Cd3Zn2Te5 (space group Imm2) by r2SCAN+D3(BJ)-ATM → theoretical E_gap 1.35 eV; vs lab value: Zn0.40Cd0.60Te (alloy, F-43m): band gap = 1.84 eV (film, 4.5 K, exciton photoluminescence plus binding energy)